First-principles data

| Formula | Space group | Case | Method | Result | experimental value |
|---|---|---|---|---|---|
| CdMgSe2 | No. 156 | - | PET-OMAD-S (machine-learned potential) | G_H 12.60 GPa; E_VRH 34.73 GPa; elastic stiffness constant C11 65.28 GPa; elastic stiffness constant C12 42.16 GPa; elastic stiffness constant C13 34.51 GPa; elastic stiffness constant C33 73.25 GPa | - |
| bcc columbium | - | under 1.5 GPa | PET-OMAD-S (machine-learned potential) | G_H 22.86 GPa; E_VRH 65.32 GPa; elastic stiffness constant C11 202.5 GPa; elastic stiffness constant C12 127.3 GPa; elastic stiffness constant C44 16.19 GPa; Voigt-Reuss-Hill Poisson ratio ν_VRH 0.429 | Nb (Im-3m) at ambient pressure: Young's modulus = 103 GPa, Poisson's ratio = 0.4 (polycrystal, 295 K); Nb (bcc, Im-3m) at ambient pressure: shear modulus = 38 GPa, C12 = 139 GPa (single crystal), C44 = 28.7 GPa (298 K); Nb (cubic, Im-3m) at ambient pressure: C11 = 246 GPa (single crystal, 298 K) |
| BeTe | F-43m | - | LDA | G_H 43.52 GPa; E_VRH 106.6 GPa; elastic stiffness constant C11 107.1 GPa; elastic stiffness constant C12 43.24 GPa; elastic stiffness constant C44 53.55 GPa | BeTe (F-43m): C11 = 89 GPa (film, Raman frequencies of folded acoustic phonons) |
| BeHgS2 | No. 160 | - | PET-OMAD-S (machine-learned potential) | G_H 29.99 GPa; E_VRH 78.65 GPa; elastic stiffness constant C11 96.92 GPa; elastic stiffness constant C12 43.00 GPa; elastic stiffness constant C13 51.06 GPa; elastic stiffness constant C33 161.0 GPa | - |